Computed values

Q: What does GGA-PBEsol give for Ni10SiGe (#2)?
A: The magnetization M is 0.1 μ_B/atom.

Q: What does PBEsol+DMFT give for TiVPt6 (#123)?
A: The largest long-lived d-shell local moment in the paramagnetic state is 1.585 Bohr magnetons, the max. instantaneous d moment is 2.302 Bohr magnetons and the mass enhancement m*/m is 2.155.

Task: estimate the GGA-PBEsol result for the Y(Nb) defect in ilmenite-type LiNbO3 (#148) (1 in 8).
Answer: substitution energy 2.8 eV

Q: What does r²SCAN give for Ba10As3P3 (#38) (remark: doubtful: the cell and its end members may not have kept one structure)?
A: The excess enthalpy over a mechanical mixture of P63/mcm Ba5As3 and P63/mcm Ba5P3 is 2.277 meV/atom.

Task: estimate the AM05 result for a neutral Zr vacancy in SrZrO3 (C2/m) (40-atom cell).
Answer: total magnetization of the cell 3.998 Bohr magnetons and maximum local spin moment 0.915 Bohr magnetons

Q: What does SevenNet-0 (machine-learned potential) give for a (100)-oriented NiTa2O6 surface (#136) (4.7 Å film)?
A: The specific surface energy is 0.9 J m-2.

Task: estimate the HSE result for the (010) surface of In2GaP2As (Cm) (8.2 Å film).
Answer: conduction band minimum below the vacuum level 3.7 eV

Task: estimate the r²SCAN+rVV10 result for the (110) surface of FeCu8 (I4/mmm) (10.7 Å film) (remark: not the ground state).
Answer: work function Φ 4.6 eV

Task: estimate the HSE result for a (001)-oriented Sr5Ca2 surface (#12) (9.1 Å film).
Answer: work function Φ 2.5 eV

Task: estimate the BEEF-vdW result for the Ba(La) defect (13-fold site) in Mg3La4Y (#123) (1 in 16).
Answer: density of states within about 0.4 eV of the Fermi energy 1.295 states/eV per atom

Q: What does GFN1-xTB (tight binding) give for TiPt4S4Se6 (#156) (remark: doubtful: it relaxed to a cell whose proportions differ from the given one's by over 8%)?
A: The density of states within about 0.4 eV of the Fermi energy is 0.738 states/eV per atom.

Task: estimate the MACE-MPA-0 (machine-learned potential) result for the Al(Si) defect (site 5 of 5) in W3Si5C8 (#8) (1 in 10) (remark: doubtful: it relaxed to a cell whose proportions differ from the given one's by over 8%).
Answer: substitution energy 0.1 eV

Task: estimate the HSE result for a (10-10) film of Hf2Ni4ZnGa (about 10 Å thick, with Co for the outermost Ni) (remark: doubtful).
Answer: density of states within about 0.2 eV of the Fermi energy 0.352 states/eV per atom

Q: What does MS-B86bl give for a (010) film of Hf3Pt2PdZnIn2 (about 13 Å thick ({10-10} on the underlying hexagonal axes))?
A: The work function Φ is 4.2 eV.

Task: estimate the r²SCAN result for L12 TaRh3.
Answer: cell volume per atom 14 A^3/atom
In the lab, it shows a volume of 14.38 Å³/atom (diffraction).

Task: estimate the HSE result for a (100)-oriented HfCoSi surface (#129) (9.2 Å film).
Answer: work function Φ 3.9 eV

Q: What does rMS-RPBEl give for a (010)-oriented double perovskite Ca2CoTeO6 surface (8.4 Å film)?
A: The conduction band minimum below the vacuum level is 4.3 eV.

Q: What does r²SCAN+D3(BJ) give for a (010)-oriented Y2Rh2In surface (#71) (5.8 Å film)?
A: The calculated VBM–CBM gap is 0.0 eV.

Q: What does r²SCAN give for a (11-20)-oriented CoPtNiAl surface (#160) (6.7 Å film)?
A: The magnetization M is 0.6 μ_B/atom.

Task: estimate the DD-r²SCANH result for the neutral V(Sn) defect (site 2 of 2) in HfSn3O8 (#71) (24-atom cell) (remark: doubtful).
Answer: calculated max. energy gap near EF 2.872 eV

Task: estimate the LDA result for the P(N) defect in FePdNi2N (#123) (1 in 6).
Answer: density of states within about 0.4 eV of the Fermi energy 0.982 states/eV per atom, spin polarization P close to the Fermi level -41.57 %, total magnetization of the cell 20.54 Bohr magnetons and maximum local spin moment 2.739 Bohr magnetons

Q: What does r²SCAN give for a (110)-oriented YNpSb2 surface (#123) (6.1 Å film)?
A: The density of states within about 0.2 eV of the Fermi energy is 0.120 states/eV per atom, the spin polarization P close to the Fermi level is 82.50 % and the maximum local spin moment is 3.945 Bohr magnetons.

Q: What does r²SCAN give for the Pb(Sn) defect in Ni3Sn (#139) (1 in 8)?
A: The substitution energy is 1.2 eV.

Q: What does MEAM (force field) give for CoFe (#221)?
A: The cell volume per atom is 12 A^3/atom.
In the lab, it shows a volume of 11.66 Å³/atom (diffraction).

Q: What does SOGGA give for the Sb(P) defect in Ag3PS4 (#31) (1 in 4) (remark: doubtful: it includes the strain energy of another functional's geometry)?
A: The substitution energy is 1.0 eV.

Q: What does GGA-PBEsol give for the Pd(Fe) defect in L21 FeCo2Ge (1 in 8)?
A: The density of states within about 0.4 eV of the Fermi energy is 0.900 states/eV per atom, the spin polarization P close to the Fermi level is -54.70 %, the total magnetization of the cell is 38.8 Bohr magnetons and the maximum local spin moment is 2.869 Bohr magnetons.

Task: estimate the r²SCAN result for the neutral Mg(Pt) defect in MgPtAs (#216) (48-atom cell, from the pure elements).
Answer: ΔEf 1.2 eV

Task: estimate the SOGGA result for a (11-20)-oriented Ga4NP2Sb surface (#156) (5.7 Å film) (remark: doubtful: it includes the strain energy of another functional's geometry).
Answer: specific surface energy 0.5 J m-2

Task: estimate the TM result for a neutral W vacancy in Ta5W (Cmmm) (24-atom cell, Ta-rich) (remark: doubtful: it includes the strain energy of another functional's geometry).
Answer: ΔEf 3.6 eV

Q: What does r²SCAN give for FePt2Zn (#123)?
A: The longitudinal sound speed in the polycrystalline material is 4.550 km s⁻¹, the transverse sound velocity vt of the polycrystalline aggregate is 2.317 km s⁻¹ and the Debye temperature ΘD from the average sound velocity is 320.4 K.

Q: What does r²SCAN give for a (100) film of FeNi4 (about 7 Å thick ({211} on the underlying cubic axes), with Pt for the outermost Ni)?
A: The magnetization M is 1.1 μ_B/atom.

Q: What does OFR2 give for the neutral V(Ti) defect in NbTi2C3 (#164) (24-atom cell)?
A: The density of states within about 0.4 eV of the Fermi energy is 0.303 states/eV per atom.